{"formula": "Ge2Bi2Se5", "case": "sheet, +1% biaxial strain in its plane", "xc": "DFT (PBEsol)", "calculated Eg^dir [eV]": 0.709}
{"formula": "La2O6PbZr", "sg": "R32", "xc": "hybrid DFT (HSE06)", "calculated Eg^dir [eV]": 2.761}
{"formula": "ordered AlP0.375Sb0.625", "sg": "P3m1", "case": "using the Ga8P3Sb5 cell parameters", "xc": "DFT (r2SCAN)", "calculated Eg^dir [eV]": 0.437}
{"formula": "MoO3", "sg": "Cmcm", "measured": "MoO3 (orthorhombic alpha-MoO3, Pnma): smallest direct gap 3.2 eV (nanostructure, diffuse reflectance spectroscopy)", "xc": "DFT (r2SCAN)", "calculated Eg^dir [eV]": 1.217}
{"formula": "Ga2SSe2", "sg": "C2/m", "xc": "evGW@r2SCAN", "calculated Eg^dir [eV]": 1.585}
{"formula": "ordered Mg0.75Zn0.25O", "sg": "Pmmm", "case": "+2% (100) biaxial strain", "xc": "GW (G0W0@PBE)", "calculated Eg^dir [eV]": 5.282}
{"formula": "MgO6Ta2", "sg": "C2/m", "case": "using the MgV2O6 cell parameters", "measured": "MgO6Ta2 (P42/mnm): optical gap 4.28 eV (at an unstated temperature, from the absorption edge in transmission, on a single crystal)", "xc": "hybrid DFT (HSE06)", "calculated Eg^dir [eV]": 6.082, "median optical transition energy [eV]": 10.54}
{"formula": "Ni2O6TaY", "sg": "R3", "xc": "DFT (r2SCAN)", "calculated Eg^dir [eV]": 2.551}